Relaxed structures from a DFT study of Pt on W's site in WO3 (P21/c)

They can include metastable forms and reference structures, such as a clean host or a free molecule. Learned potentials proposed many of the starting structures, and made any amorphous part.

A periodic cell (O48PtW15, charge -2), relaxed in r2SCAN with forces of up to 0.39 eV/Å left:
64
Lattice="0 -10.3897 0 10.5708 0 0.0118 5.0934 -5.1948 7.7434" pbc="T T T"
O 4.027 -6.77 0.032
O 9.197 -6.774 0.03
O 3.978 -1.654 0.029
O 9.248 -1.653 0.026
O 2.439 -10.643 1.661
O 7.694 -10.591 1.669
O 5.054 -10.193 1.674
O 10.298 -10.244 1.652
W 6.555 -9.149 1.654
O 2.416 -5.384 1.668
O 10.307 -4.995 1.686
W 1.262 -3.96 1.651
Pt 1.289 -9.092 1.828
O 7.673 -5.378 1.791
O 5.031 -4.979 1.792
W 6.562 -3.875 1.767
O 2.838 -7.954 2.128
O 10.674 -7.571 2.114
W 3.839 -11.706 2.166
W 9.282 -11.673 2.157
O 8.048 -8.001 2.177
O 5.476 -7.587 2.18
W 3.961 -6.539 2.203
W 9.193 -6.54 2.198
O 2.777 -2.83 2.189
O 8.071 -2.779 2.173
O 5.43 -2.373 2.172
O 10.739 -2.437 2.184
O 6.506 -9.435 3.824
O 11.803 -9.379 3.834
O 11.785 -4.261 3.834
O 3.881 -11.352 3.905
O 9.176 -11.363 3.898
O 3.861 -6.187 3.941
O 9.197 -6.194 3.937
O 6.508 -4.149 3.961
O 12.846 -12.775 5.523
W 6.456 -9.004 5.527
O 4.891 -8.046 5.546
O 7.574 -7.586 5.532
W 11.74 -3.813 5.533
O 4.848 -13.212 5.593
O 10.176 -13.242 5.558
O 7.59 -12.734 5.596
W 11.742 -9.031 5.571
O 10.176 -8.062 5.599
O 12.839 -7.585 5.609
W 6.447 -14.173 5.733
O 10.668 -10.637 6.007
O 7.985 -10.178 6.039
O 13.252 -10.198 6.015
O 8.001 -5.026 6.04
W 9.118 -11.616 6.052
W 14.434 -11.622 6.052
O 5.372 -10.612 6.055
W 9.153 -6.423 6.062
W 14.41 -6.419 6.058
O 5.359 -5.445 6.052
O 10.675 -5.432 6.067
O 13.259 -4.994 6.056
O 6.428 -13.997 7.639
O 11.695 -13.951 7.676
O 6.405 -8.767 7.673
O 11.683 -8.822 7.742

A periodic cell (O48PtW15, atomic moments summing to 1.7 μB), relaxed in r2SCAN with forces of up to 0.30 eV/Å left:
64
Lattice="0 -10.3897 0 10.5708 0 0.0118 5.0934 -5.1948 7.7434" pbc="T T T"
O 3.993 -6.803 0.046
O 3.978 -1.651 0.028
O 9.255 -1.63 0.039
O 1.344 -8.693 0.06
O 9.242 -6.804 0.053
W 6.539 -3.905 1.646
O 2.384 -10.66 1.658
O 7.71 -10.566 1.689
O 5.027 -10.189 1.677
O 10.274 -10.186 1.709
W 6.537 -9.169 1.655
O 2.422 -5.395 1.688
O 7.693 -5.343 1.69
O 5.036 -4.974 1.697
O 10.309 -4.999 1.694
W 1.258 -3.983 1.654
Pt 1.28 -9.1 1.836
O 5.451 -2.372 2.149
W 3.87 -11.745 2.185
W 9.253 -11.733 2.194
O 2.847 -7.987 2.219
O 8.04 -7.967 2.193
O 5.483 -7.569 2.169
O 10.707 -7.555 2.216
W 3.962 -6.549 2.21
W 9.178 -6.547 2.217
O 2.789 -2.829 2.191
O 8.064 -2.771 2.155
O 10.749 -2.414 2.183
O 6.49 -9.424 3.823
O 11.802 -9.441 3.81
O 6.502 -4.218 3.829
O 11.781 -4.244 3.835
O 3.876 -11.374 3.908
O 9.168 -11.387 3.923
O 3.922 -6.147 3.931
O 9.132 -6.138 3.934
O 12.883 -12.803 5.543
W 6.451 -9.004 5.528
W 11.751 -9.003 5.548
O 10.2 -8.019 5.544
O 7.593 -7.604 5.54
O 12.88 -7.602 5.542
W 6.466 -3.837 5.529
W 11.735 -3.81 5.534
O 4.919 -13.228 5.613
O 10.189 -13.22 5.566
O 7.589 -12.808 5.591
O 4.908 -8.014 5.56
O 10.648 -10.599 6.038
O 7.955 -10.222 6.039
O 13.235 -10.217 6.034
W 9.136 -11.607 6.074
W 14.421 -11.618 6.082
O 5.351 -10.606 6.051
W 9.133 -6.419 6.069
W 14.429 -6.403 6.081
O 5.372 -5.388 6.113
O 10.637 -5.411 6.061
O 7.943 -5.016 6.099
O 13.241 -5.028 6.053
O 11.693 -13.967 7.684
O 6.411 -8.785 7.682
O 11.681 -8.758 7.653

A periodic cell (O48PtW15, charge +2), relaxed in r2SCAN with forces of up to 0.52 eV/Å left:
64
Lattice="0 -10.3897 0 10.5708 0 0.0118 5.0934 -5.1948 7.7434" pbc="T T T"
O 1.349 -8.648 0.052
O 3.931 -6.816 0.069
O 9.297 -6.815 0.083
O 4.023 -1.645 0.062
O 9.214 -1.598 0.084
O 2.354 -10.639 1.585
O 7.695 -10.575 1.738
O 4.986 -10.175 1.693
O 10.277 -10.127 1.719
W 6.513 -9.166 1.668
O 2.411 -5.401 1.75
O 7.695 -5.384 1.694
O 5.014 -4.984 1.694
O 10.301 -4.988 1.716
W 1.241 -3.975 1.668
W 6.532 -3.984 1.669
Pt 1.272 -9.123 1.828
O 5.479 -7.558 2.142
O 10.77 -2.344 2.127
W 3.95 -11.791 2.208
W 9.182 -11.785 2.209
O 2.833 -8.047 2.221
O 8.073 -7.993 2.188
O 10.76 -7.566 2.236
W 3.936 -6.556 2.214
W 9.195 -6.567 2.224
O 2.794 -2.802 2.165
O 8.076 -2.815 2.228
O 5.487 -2.381 2.218
O 11.804 -9.501 3.827
O 6.463 -9.383 3.818
O 6.491 -4.268 3.845
O 11.76 -4.178 3.822
O 3.853 -11.378 3.913
O 9.197 -11.379 3.925
O 3.923 -6.193 3.932
O 9.14 -6.167 3.933
W 6.45 -9.003 5.531
O 12.898 -7.641 5.543
W 6.479 -3.852 5.543
W 11.728 -3.803 5.536
O 4.937 -13.228 5.619
O 10.195 -13.202 5.598
O 7.609 -12.831 5.554
O 12.901 -12.819 5.581
W 11.76 -9.029 5.561
O 4.916 -7.999 5.614
O 10.221 -8.025 5.563
O 7.612 -7.618 5.566
O 5.342 -10.599 6.035
O 7.932 -10.24 6.022
O 10.627 -5.403 6.046
O 13.218 -5.051 6.029
W 9.124 -11.61 6.1
W 14.43 -11.633 6.107
O 10.623 -10.591 6.099
O 13.219 -10.253 6.08
W 9.147 -6.439 6.094
W 14.416 -6.408 6.112
O 5.347 -5.386 6.138
O 7.928 -5.052 6.118
O 11.694 -14 7.699
O 6.418 -8.82 7.693
O 11.696 -8.768 7.701

A periodic cell (O48PtW15, charge +2, atomic moments summing to 3.4 μB), relaxed in r2SCAN with forces of up to 0.36 eV/Å left:
64
Lattice="0 -10.3897 0 10.5708 0 0.0118 5.0934 -5.1948 7.7434" pbc="T T T"
O 1.352 -8.624 0.107
O 3.928 -6.838 0.065
O 9.293 -6.846 0.083
O 4.018 -1.653 0.053
O 9.192 -1.653 0.052
O 2.436 -10.576 1.5
O 10.318 -10.189 1.52
O 7.699 -5.393 1.645
O 5.013 -4.98 1.622
W 6.535 -4.001 1.619
W 1.232 -3.949 1.649
O 7.763 -10.516 1.707
O 5.016 -10.178 1.661
W 6.526 -9.117 1.667
O 2.435 -5.331 1.725
O 10.305 -4.969 1.685
Pt 1.266 -9.059 1.879
O 10.749 -2.305 2.122
W 4.016 -11.791 2.223
W 9.135 -11.811 2.219
O 8.066 -7.962 2.216
O 5.476 -7.549 2.156
W 3.932 -6.531 2.217
W 9.186 -6.542 2.229
O 8.056 -2.841 2.235
O 2.761 -2.704 2.176
O 5.519 -2.402 2.209
O 2.818 -7.978 2.299
O 10.763 -7.527 2.323
O 11.77 -9.526 3.786
O 6.466 -9.422 3.813
O 6.47 -4.311 3.779
O 11.752 -4.184 3.807
O 3.919 -11.356 3.912
O 9.166 -11.373 3.911
O 3.945 -6.114 3.919
O 9.116 -6.106 3.926
O 7.606 -12.863 5.53
O 12.92 -12.832 5.548
W 6.46 -9.015 5.522
O 10.239 -8.003 5.544
O 12.905 -7.664 5.492
O 7.63 -7.632 5.535
W 6.465 -3.872 5.464
W 11.744 -3.813 5.521
O 4.95 -13.218 5.596
O 10.208 -13.191 5.588
W 11.752 -9.032 5.557
O 4.931 -7.978 5.57
O 7.906 -10.266 6.03
O 13.189 -5.075 6.029
W 9.116 -11.637 6.097
W 14.433 -11.64 6.114
O 5.322 -10.575 6.072
O 10.597 -10.581 6.081
O 13.201 -10.269 6.053
W 9.13 -6.429 6.093
W 14.424 -6.422 6.101
O 10.597 -5.377 6.058
O 7.894 -5.045 6.12
O 5.332 -5.354 6.156
O 11.706 -13.952 7.707
O 6.419 -8.766 7.688
O 11.714 -8.753 7.661

A periodic cell (O48PtW15, charge +4), relaxed in r2SCAN with forces of up to 0.38 eV/Å left:
64
Lattice="0 -10.3897 0 10.5708 0 0.0118 5.0934 -5.1948 7.7434" pbc="T T T"
O 1.675 -9.058 0.134
O 3.845 -6.858 0.059
O 9.523 -6.877 0.128
O 4.199 -1.602 0.069
O 9.189 -1.568 0.072
O 2.169 -10.173 0.776
O 7.739 -5.418 1.51
O 5.043 -4.997 1.614
W 6.596 -4.051 1.62
O 7.627 -10.565 1.719
O 10.232 -10.052 1.75
W 6.466 -9.085 1.67
O 2.435 -5.271 1.73
W 1.191 -3.831 1.653
O 4.907 -10.162 1.754
O 10.33 -4.956 1.805
Pt 11.736 -9.032 2.037
O 2.731 -2.556 1.971
O 8.042 -7.968 2.102
O 5.375 -7.564 2.138
O 10.708 -2.26 2.107
W 9.069 -11.732 2.221
W 3.859 -6.454 2.204
O 8.077 -2.843 2.243
W 4.146 -11.838 2.255
O 2.7 -7.954 2.325
W 9.2 -6.537 2.268
O 5.563 -2.478 2.387
O 10.678 -7.548 2.65
O 6.552 -4.451 3.732
O 6.481 -9.334 3.804
O 11.849 -4.023 3.792
O 3.843 -11.437 3.932
O 9.119 -11.33 3.927
O 11.777 -9.605 3.914
O 3.887 -6.084 3.909
O 8.954 -6.107 3.933
W 6.598 -4.012 5.41
O 10.264 -13.067 5.549
O 7.675 -12.941 5.485
W 6.417 -8.985 5.519
O 4.969 -7.868 5.542
O 12.989 -7.728 5.528
W 11.716 -3.776 5.516
O 5.09 -13.198 5.613
O 10.331 -7.959 5.553
O 7.698 -7.693 5.65
O 13.002 -12.878 5.713
W 11.887 -9.153 5.658
O 10.554 -5.296 5.917
O 5.261 -10.506 5.991
O 7.788 -10.312 6.043
O 7.887 -5.156 6.035
O 13.102 -5.099 6.035
W 14.553 -11.785 6.148
W 9.056 -11.609 6.108
W 9.252 -6.566 6.08
W 14.376 -6.385 6.112
O 5.275 -5.294 6.111
O 10.499 -10.499 6.171
O 13.178 -10.37 6.156
O 11.591 -13.996 7.697
O 6.304 -8.787 7.668
O 11.716 -8.693 7.688

A periodic cell (O48PtW15, charge +4, atomic moments summing to 5.3 μB), relaxed in r2SCAN with forces of up to 0.22 eV/Å left:
64
Lattice="0 -10.3897 0 10.5708 0 0.0118 5.0934 -5.1948 7.7434" pbc="T T T"
O 3.925 -6.901 0.054
O 9.218 -6.845 0.067
O 4.037 -1.669 0.057
O 9.255 -1.657 0.064
O 0.897 -7.244 0.758
O 2.408 -10.76 1.458
O 10.412 -10.148 1.62
W 6.594 -9.202 1.64
O 7.573 -5.392 1.612
O 4.983 -4.956 1.587
W 6.397 -3.853 1.637
O 7.789 -10.601 1.702
O 5.064 -10.198 1.661
O 2.448 -5.435 1.745
O 10.318 -5.018 1.669
W 1.281 -4.003 1.653
Pt 1.418 -9.271 1.861
O 10.951 -7.473 1.95
O 5.544 -7.556 2.102
O 10.797 -2.377 2.11
W 3.944 -11.766 2.224
O 2.922 -8.152 2.235
O 8.157 -8 2.196
W 3.992 -6.604 2.188
W 8.956 -6.384 2.155
O 8.098 -2.908 2.243
O 2.848 -2.814 2.202
W 9.182 -1.49 2.211
O 5.536 -2.337 2.297
O 6.434 -4.373 3.718
O 6.486 -9.421 3.792
O 11.754 -4.251 3.805
O 9.221 -11.411 3.898
O 3.805 -11.279 3.892
O 3.978 -6.209 3.89
O 9.078 -6.088 3.872
O 11.703 -9.632 3.952
W 6.447 -3.903 5.385
O 7.702 -12.997 5.526
O 13.024 -12.923 5.493
W 6.528 -9.107 5.508
O 10.279 -7.87 5.509
O 7.702 -7.714 5.542
O 12.996 -7.728 5.491
W 11.82 -3.903 5.513
O 5.063 -13.121 5.606
O 10.332 -13.121 5.595
W 11.717 -8.993 5.594
O 5.028 -7.94 5.611
O 5.22 -10.511 6.041
O 7.813 -10.417 5.971
O 13.127 -5.194 5.99
W 9.186 -11.707 6.096
W 14.348 -11.613 6.104
W 14.474 -6.507 6.1
W 9.088 -6.428 6.107
O 5.251 -5.26 6.145
O 10.485 -5.28 6.05
O 10.489 -10.469 6.198
O 13.091 -10.316 6.17
O 7.767 -5.114 6.161
O 11.789 -14.012 7.682
O 6.488 -8.849 7.691
O 11.666 -8.62 7.696

A periodic cell (O48PtW15, charge +4, atomic moments summing to 3.4 μB), relaxed in r2SCAN with forces of up to 0.28 eV/Å left:
64
Lattice="0 -10.3897 0 10.5708 0 0.0118 5.0934 -5.1948 7.7434" pbc="T T T"
O 3.891 -6.886 0.077
O 9.238 -6.864 0.068
O 9.24 -1.602 0.069
O 0.88 -7.745 0.719
O 2.394 -10.654 1.542
O 5.059 -10.188 1.648
W 6.574 -9.201 1.632
O 7.527 -5.381 1.614
O 10.29 -4.975 1.598
O 4.942 -4.916 1.58
W 1.271 -3.999 1.633
W 6.341 -3.777 1.627
O 7.786 -10.592 1.727
O 10.364 -10.069 1.842
O 2.404 -5.457 1.768
O 10.953 -7.398 1.908
O 5.513 -7.551 2.089
W 8.917 -6.353 2.096
O 10.779 -2.358 2.07
W 3.792 -11.682 2.2
Pt 11.922 -9.163 2.166
O 8.132 -7.981 2.178
W 3.996 -6.551 2.209
O 8.073 -2.9 2.224
O 2.824 -2.817 2.199
O 5.485 -2.294 2.179
W 9.164 -1.488 2.221
O 2.892 -8.081 2.405
O 6.407 -4.332 3.686
O 6.454 -9.419 3.786
O 9.148 -6.096 3.817
O 11.719 -4.217 3.791
O 9.22 -11.451 3.924
O 3.817 -11.297 3.901
O 4.031 -6.148 3.913
O 11.95 -9.836 3.984
O 10.327 -7.96 5.436
W 6.48 -3.928 5.367
O 7.688 -12.987 5.542
O 13.008 -12.908 5.496
W 6.503 -9.07 5.494
O 7.725 -7.726 5.473
O 13.012 -7.734 5.49
W 11.785 -3.868 5.501
O 5.07 -13.153 5.618
O 10.292 -13.158 5.62
W 11.795 -9.039 5.638
O 5.029 -7.932 5.621
O 5.254 -10.532 6.048
O 7.831 -10.4 5.965
W 9.145 -6.474 6.041
O 10.553 -5.343 6.029
O 13.162 -5.164 5.963
O 7.83 -5.135 6.039
W 9.16 -11.684 6.117
W 14.402 -11.653 6.101
W 14.472 -6.447 6.108
O 10.526 -10.516 6.189
O 13.148 -10.328 6.212
O 5.304 -5.262 6.174
O 11.789 -14.031 7.67
O 6.535 -8.84 7.674
O 11.67 -8.63 7.652
O 9.099 -6.868 7.736

A periodic cell (O48PtW15, charge -3, atomic moments summing to 1 μB), relaxed in r2SCAN with forces of up to 0.35 eV/Å left:
64
Lattice="0 -10.3897 0 10.5708 0 0.0118 5.0934 -5.1948 7.7434" pbc="T T T"
O 4.043 -6.765 0.034
O 9.201 -6.774 0.032
O 9.263 -1.651 0.034
O 3.982 -1.646 0.034
O 2.425 -10.646 1.646
O 7.685 -10.594 1.655
O 5.044 -10.173 1.671
O 10.287 -10.223 1.654
W 6.559 -9.138 1.654
O 2.405 -5.386 1.653
O 10.297 -4.974 1.679
W 1.266 -3.948 1.652
Pt 1.29 -9.085 1.818
O 7.663 -5.382 1.78
O 5.02 -4.963 1.791
W 6.561 -3.871 1.771
W 9.279 -11.663 2.15
O 2.85 -7.961 2.102
O 10.69 -7.551 2.107
W 3.842 -11.692 2.156
O 8.061 -8.003 2.162
O 5.486 -7.572 2.183
W 3.959 -6.534 2.185
W 9.201 -6.529 2.181
O 2.786 -2.828 2.176
O 8.081 -2.779 2.162
O 5.435 -2.354 2.173
O 10.747 -2.417 2.188
O 6.517 -9.442 3.804
O 11.809 -9.381 3.816
O 11.793 -4.266 3.813
O 9.159 -11.353 3.887
O 3.865 -11.337 3.889
O 3.836 -6.188 3.918
O 9.186 -6.187 3.915
O 6.516 -4.145 3.936
O 10.229 -13.194 5.548
O 12.874 -12.784 5.53
W 6.459 -9.072 5.525
O 4.939 -8.001 5.536
O 7.597 -7.592 5.542
W 11.744 -3.878 5.53
O 4.908 -13.155 5.579
O 7.615 -12.743 5.607
W 11.732 -9.092 5.566
O 10.226 -8.009 5.588
O 12.858 -7.593 5.615
W 6.434 -3.862 5.73
W 9.084 -11.675 6.038
W 14.394 -11.669 6.04
O 5.349 -10.578 6.027
O 10.652 -10.603 5.984
O 7.99 -10.168 6.037
O 13.261 -10.177 6.018
W 14.374 -6.485 6.046
O 5.323 -5.417 6.011
O 10.645 -5.398 6.037
O 8.005 -5.016 6.024
W 9.114 -6.474 6.051
O 13.258 -4.992 6.052
O 6.421 -14.007 7.631
O 11.696 -13.943 7.68
O 6.404 -8.756 7.678
O 11.679 -8.819 7.75

A periodic cell (O48PtW15, charge -1, atomic moments summing to 0.9 μB), relaxed in r2SCAN with forces of up to 0.20 eV/Å left:
64
Lattice="0 -10.3897 0 10.5708 0 0.0118 5.0934 -5.1948 7.7434" pbc="T T T"
O 4.035 -6.775 0.038
O 9.211 -6.774 0.021
O 3.986 -1.646 0.014
O 9.27 -1.631 0.028
O 2.425 -10.664 1.641
W 6.554 -9.168 1.649
W 1.271 -3.98 1.648
O 7.698 -10.581 1.668
O 5.038 -10.183 1.688
O 10.269 -10.216 1.725
O 2.408 -5.407 1.669
O 7.674 -5.355 1.73
O 5.028 -4.97 1.74
O 10.3 -4.98 1.692
W 6.543 -3.871 1.661
Pt 1.278 -9.091 1.83
O 10.692 -7.542 2.138
O 8.074 -2.778 2.117
O 5.449 -2.374 2.122
W 3.83 -11.715 2.161
W 9.276 -11.706 2.183
O 2.851 -7.973 2.162
O 8.045 -7.978 2.167
O 5.489 -7.57 2.182
W 3.974 -6.547 2.201
W 9.183 -6.535 2.19
O 2.794 -2.849 2.173
O 10.75 -2.423 2.197
O 6.511 -9.422 3.824
O 11.817 -9.39 3.806
O 11.79 -4.249 3.836
O 3.875 -11.378 3.899
O 9.13 -11.413 3.927
O 3.891 -6.165 3.933
O 9.16 -6.172 3.924
O 6.521 -4.168 3.861
O 12.856 -12.782 5.535
W 6.448 -8.995 5.528
O 4.897 -8.026 5.544
O 7.582 -7.592 5.542
W 11.728 -3.803 5.536
O 4.888 -13.235 5.604
O 10.17 -13.238 5.557
W 11.765 -9.017 5.551
O 10.193 -8.04 5.554
O 12.858 -7.577 5.572
W 6.469 -3.836 5.578
O 7.569 -12.784 5.657
W 14.437 -11.628 6.048
O 5.368 -10.613 6.039
O 10.666 -10.62 5.99
O 7.977 -10.195 6.048
O 13.255 -10.196 5.993
W 9.159 -6.432 6.05
O 7.98 -5.02 6.042
W 9.134 -11.597 6.061
W 14.413 -6.401 6.068
O 5.38 -5.413 6.076
O 10.668 -5.426 6.055
O 13.264 -4.996 6.063
O 11.685 -13.959 7.675
O 6.378 -13.923 7.722
O 6.4 -8.777 7.674
O 11.67 -8.794 7.656

A periodic cell (O48PtW15, charge +1, atomic moments summing to 2.6 μB), relaxed in r2SCAN with forces of up to 0.23 eV/Å left:
64
Lattice="0 -10.3897 0 10.5708 0 0.0118 5.0934 -5.1948 7.7434" pbc="T T T"
O 3.978 -1.623 0.045
O 9.233 -1.629 0.043
O 1.302 -8.635 0.069
O 3.968 -6.821 0.056
O 9.279 -6.809 0.072
O 10.258 -10.137 1.596
W 6.524 -3.964 1.643
O 2.368 -10.634 1.654
O 7.724 -10.56 1.699
O 5.023 -10.179 1.683
W 6.531 -9.164 1.662
O 2.421 -5.388 1.701
O 7.702 -5.373 1.69
O 5.02 -4.985 1.676
O 10.311 -4.967 1.703
W 1.262 -3.977 1.655
Pt 1.259 -9.122 1.835
O 10.782 -2.32 2.134
W 3.926 -11.772 2.198
W 9.198 -11.782 2.203
O 2.838 -8.02 2.232
O 8.087 -7.983 2.189
O 5.495 -7.555 2.163
W 3.941 -6.576 2.208
W 9.192 -6.556 2.214
O 2.811 -2.808 2.183
O 8.081 -2.811 2.183
O 5.488 -2.369 2.157
O 10.783 -7.532 2.251
O 11.759 -9.483 3.81
O 6.495 -9.41 3.819
O 6.487 -4.238 3.805
O 11.773 -4.197 3.821
O 3.888 -11.372 3.907
O 9.167 -11.386 3.912
O 3.913 -6.157 3.919
O 9.138 -6.147 3.923
W 6.457 -9.001 5.527
W 11.741 -9.013 5.549
O 7.602 -7.602 5.546
O 12.882 -7.628 5.529
W 6.459 -3.839 5.5
W 11.737 -3.8 5.532
O 4.919 -13.225 5.601
O 10.19 -13.21 5.576
O 7.585 -12.818 5.57
O 12.889 -12.802 5.56
O 4.916 -8.004 5.568
O 10.21 -8.014 5.567
O 5.35 -10.596 6.05
O 7.946 -10.228 6.04
O 13.225 -5.04 6.038
W 9.127 -11.614 6.089
W 14.43 -11.617 6.1
O 10.631 -10.601 6.063
O 13.232 -10.232 6.051
W 9.129 -6.41 6.081
W 14.424 -6.406 6.084
O 5.357 -5.377 6.112
O 10.624 -5.398 6.052
O 7.928 -5.014 6.09
O 11.696 -13.969 7.696
O 6.419 -8.782 7.688
O 11.693 -8.777 7.67

A periodic cell (O48PtW15, charge +4, atomic moments summing to 3.5 μB), relaxed in r2SCAN with forces of up to 0.34 eV/Å left:
64
Lattice="0 -10.3897 0 10.5708 0 0.0118 5.0934 -5.1948 7.7434" pbc="T T T"
O 3.993 -1.696 0.017
O 3.908 -6.818 0.085
O 9.264 -1.5 0.1
O 0.698 -8.226 0.17
O 10.207 -7.526 0.206
O 2.249 -10.446 1.423
O 7.795 -5.471 1.469
O 4.985 -10.187 1.589
W 6.624 -4.123 1.613
W 6.522 -9.146 1.661
O 10.334 -5.112 1.678
O 5.078 -5.04 1.659
W 1.231 -3.978 1.67
O 7.676 -10.586 1.764
O 2.477 -5.31 1.792
W 4.04 -1.464 1.881
O 10.156 -10.02 1.954
Pt 11.775 -9.092 2.096
O 8.119 -7.957 2.116
O 5.478 -7.594 2.141
O 2.736 -2.675 2.128
O 10.699 -2.396 2.103
W 9.127 -11.833 2.215
W 3.931 -6.573 2.236
O 8.037 -2.868 2.206
O 5.456 -2.437 2.205
O 2.78 -7.973 2.279
W 9.247 -6.571 2.348
O 10.747 -7.565 2.685
O 3.74 -11.104 3.699
O 6.599 -4.37 3.708
O 6.446 -9.373 3.82
O 11.777 -4.113 3.832
O 9.184 -11.421 3.924
O 3.982 -6.186 3.947
O 11.906 -9.657 3.956
O 8.955 -6.012 3.981
O 4.939 -13.155 5.246
W 3.819 -11.467 5.44
W 6.403 -3.811 5.353
W 6.485 -9.02 5.538
O 10.25 -7.934 5.483
O 10.264 -13.153 5.631
O 7.603 -12.886 5.574
O 7.642 -7.629 5.553
O 12.935 -7.638 5.588
W 11.781 -3.792 5.556
O 13.004 -12.821 5.65
W 11.713 -8.945 5.656
O 4.958 -7.971 5.671
O 5.318 -10.652 5.997
O 7.895 -10.275 6.007
W 9.052 -6.315 6.012
O 10.566 -5.359 6.001
O 13.194 -5.077 6.003
W 9.14 -11.622 6.128
O 10.582 -10.535 6.148
O 13.255 -10.265 6.118
W 14.461 -6.396 6.113
O 5.337 -5.259 6.115
O 7.865 -5.001 6.199
O 11.727 -14.008 7.696
O 6.422 -8.857 7.702
O 11.693 -8.733 7.68

A periodic cell (O48PtW15, charge +4), relaxed in r2SCAN with forces of up to 0.38 eV/Å left:
64
Lattice="0 -10.3897 0 10.5708 0 0.0118 5.0934 -5.1948 7.7434" pbc="T T T"
O 3.898 -6.817 0.105
O 9.224 -1.522 0.097
O 0.79 -8.288 0.247
O 10.274 -7.625 0.263
O 2.351 -10.429 1.418
O 7.795 -5.407 1.51
O 4.992 -10.164 1.552
W 6.505 -9.122 1.648
O 10.35 -5.148 1.603
W 6.622 -4.051 1.611
O 5.078 -5.013 1.672
W 1.213 -3.957 1.652
O 7.693 -10.536 1.786
O 2.478 -5.284 1.799
O 10.226 -10.078 1.887
W 3.947 -1.397 1.866
Pt 11.778 -9.082 2.07
O 8.125 -7.937 2.115
O 5.476 -7.571 2.145
O 2.682 -2.65 2.128
O 10.67 -2.405 2.093
W 9.134 -11.756 2.246
W 3.942 -6.522 2.237
O 8 -2.786 2.195
O 5.377 -2.393 2.17
O 2.752 -7.937 2.312
W 9.264 -6.564 2.345
O 10.753 -7.568 2.747
O 3.774 -11.108 3.731
O 6.586 -4.341 3.724
O 6.414 -9.383 3.807
O 11.726 -4.13 3.812
O 11.946 -9.689 3.926
O 3.988 -6.162 3.95
O 9.161 -11.456 3.97
O 8.975 -5.982 3.964
O 4.944 -13.167 5.322
W 6.414 -3.837 5.379
W 3.836 -11.491 5.455
W 6.49 -9.034 5.521
O 10.263 -7.958 5.463
O 7.653 -7.649 5.499
W 11.776 -3.812 5.54
O 7.602 -12.905 5.624
O 12.995 -12.846 5.598
W 11.724 -8.987 5.62
O 12.951 -7.678 5.555
O 10.253 -13.17 5.654
O 4.969 -7.961 5.675
O 5.317 -10.639 6.015
O 7.891 -10.284 6.001
W 9.066 -6.351 6
O 10.566 -5.374 6.007
O 13.173 -5.096 5.989
W 9.135 -11.644 6.134
O 10.575 -10.55 6.147
O 13.24 -10.309 6.139
W 14.45 -6.417 6.123
O 5.325 -5.271 6.144
O 7.863 -5.04 6.178
O 11.741 -13.989 7.686
O 6.442 -8.834 7.688
O 11.685 -8.724 7.664
O 9.061 -6.913 7.737
